Compound  Symmetry  Case  measured  Functional  Remark  Vacuum work function [eV]
TaNbAsP (100) surface  Imm2  6.7 Å thick film  -  DFT (PBEsol)  -  4.81
Ga2Ta3 (100) surface  P4/mbm  10.2 Å thick film  -  RPBE  -  4.22
CGeSi4 (100) surface  Imm2  5.4 Å thick film  -  DFT (PBE)  -  4.83
La2CdSi  Amm2  (010) surface, 4.5 Å film  -  DFT-LDA  -  2.98
Hf2Te3S3  -  neutral Te-on-S antisite (site 3 of 3) in a sheet, under +1% of biaxial strain in its plane, 32-atom cell  -  DFT (r2SCAN)  -  4.80
PdNiSi2 (100) surface  Pmn21  10.2 Å thick film  -  DFT-LDA  -  4.79
ZrTiSi2 (100) surface  Pmn21  9.2 Å thick film  -  DFT (PBE)  -  3.68
LaIrNiAs2 (100) surface  P4/nmm  8.7 Å thick film  -  DFT (r2SCAN)  -  4.06
VAu4  I4/m  (110) surface, 9.0 Å film  -  DFT (PBEsol)  -  4.99
FeB-type TiSi (100) surface  Pnma  9.8 Å thick film  -  rVV10  -  3.25
D022 TiAl3 (100) surface  I4/mmm  3.8 Å thick film  -  DFT (PBEsol)  -  4.30
MoPI  P63mc  nanosheet, 5L  -  PBE+D3(BJ)  doubtful  5.20
WMoGe2Si2 (010) surface  Cm  4.9 Å thick film  -  DFT (PBE)  -  4.64
rhombohedral Sb (0001) surface  -  11.1 Å thick film  Sb (R-3m): work function = 4.55 eV (polycrystal, preferred literature value)  DFT (PBEsol)  -  4.42
PdPTe (010) surface  Cm  5.4 Å thick film  -  DFT-LDA  -  4.94
ZrTiNbN3 (11-20) surface  P3m1  7.7 Å thick film  -  DFT (r2SCAN)  -  3.04
FeB-type MnB  Pnma  (001) surface, 4.1 Å film  -  DFT (r2SCAN)  doubtful  4.47
Al  Fm-3m  (110) surface, 9.9 Å film  work function = 4.28 eV (fcc, (110) face)  PBE+D3(BJ)  -  3.96
TiSeTe  P3m1  nanosheet, 1-layer  -  rev-vdW-DF2  doubtful  4.96
Ag  -  slab model of the (111) surface, thickness ≈ 9 Å, Cu substituted for the outermost Ag  -  DFT (PBEsol)  -  4.61
FeSi-type CoSi (001) surface  -  8.9 Å thick film  CoSi (P213): work function = 4.87 eV (polycrystal)  DFT (PBEsol)  -  4.62
orthorhombic FeB4 (010) surface  -  7.9 Å thick film  -  DFT (PBE)  -  5.84
InGaAsSb  R3m  (11-20) surface, 6.4 Å film  -  DFT-LDA  -  4.96
CrB-type CaSi  Cmcm  (001) surface, 9.7 Å film  -  DFT (PBE)  -  3.42